DFT results

compound & symmetry & case & experimental value & method & remark & result \\
\hline
CoNi$_2$Cu$_4$ & Imm2, #44 & +0.75% axial strain in the [010] direction & - & MACE-MPA-0 (machine-learned potential) & - & atomic volume 11.5 Å³/atom \\
WPt & P4/mmm, #123 & - & - & LDA & - & calculated bandgap 0.00 eV \\
ordered Al$_{1.5}$Ga$_{0.5}$O$_3$ & Cm, #8 & -1.5% (010) biaxial strain & Al1.5Ga0.5O3 (alloy, R-3c): band gap = 7.88 eV (film, XPS energy-loss onset) & GGA-PBEsol & - & calculated E$_g$ (direct) 4.211 eV \\
silica & I4/mmm, #139 & -3% axial strain in the [100] direction & unstrained SiO2 (hexagonal): density = 2650 kg/m³ (298 K) & r²SCAN & - & length of lattice vector c 5.238 Å; density 1.936 g/cc; mean NN distance 1.603 Å; minimum distance from Si to its nearest neighbors 1.601 Å; longest Si bond length in the first coordination shell 1.613 Å; strain averaged over the two transverse directions 0.796 % \\
orthorhombic CaCl2 & Pnnm & - & - & GGA-PBEsol & without LO-TO splitting & top zone-centre optical mode 246 cm-1 \\
B1 potassium hydride & - & - & - & AM05 & - & calculated bandgap 3.38 eV \\
layered hexagonal aluminum nitride & - & initially P63/mmc & AlN (P63mc): volume = 10.43 Å³/atom (diffraction) & GGA-PBEsol & - & atomic volume 9.8 Å³/atom \\
SbAlO$_3$ & P4mm, #99 & - & - & rev-vdW-DF2 & - & m$_h$* (harmonic average over directions) 0.449 mₑ \\
Al$_2$InN$_3$ & P$\bar{3}$m1, #164 & +2% (0001) biaxial strain & - & GGA-PBE & - & lattice parameter a 3.088 Å; length of lattice vector c 7.475 Å; density 5.672 g/cc; mean NN distance 2.138 Å; minimum distance from Al to its nearest neighbors 2.097 Å; longest Al bond length in the first coordination shell 2.129 Å \\
ordered In$_{0.75}$Ga$_{0.25}$N & Cm, #8 & +2.4% (001) biaxial strain & - & GGA-PBE & - & E(ε) − E(0) 11.14 meV/atom; average in-plane stress (tensile positive) 4.881 GPa \\
nickel monoaluminide & R$\bar{3}$m, #166 & - & - & LDA & - & density of states within about 0.2 eV of the Fermi energy 0.405 states/eV per atom; average electron speed at the Fermi level 6.286 10⁵ m/s \\
AgP2SbSe6 & C2 & - & - & r2SCAN+D3(BJ) & - & lattice parameter a 6.565 Å; cell length b 11.50 Å; length of lattice vector c 7.114 Å; density 4.958 g/cc; mean NN distance 2.318 Å; conventional unit-cell parameter β 107.4 degrees \\
L12 Fe$_3$Pt & - & -1.2% (001) biaxial strain & unstrained Fe3Pt (Cu3Au type, Pm-3m): saturation moment per atom = 2.24 μB (0 K, ordered state) & GGA-PBEsol & - & net spin moment 2.04 μB/atom \\
cubic SrF2 & Fm-3m & -1% biaxial strain in the (110) plane & unstrained SrF2 (fluorite, Fm-3m): highest zone-centre phonon = 383 cm⁻¹ (300 K) & GGA-PBEsol & without LO-TO splitting & top zone-centre optical mode 295 cm-1 \\
C15 CaPt$_2$ & - & - & - & GGA-PBEsol & doubtful: it includes the strain energy of another functional's geometry & formation energy -0.92 eV/atom \\
titanium dioxide & Pnma, #62 & - & - & GGA-PBE & - & longest Ti bond length in the first coordination shell 1.994 Å \\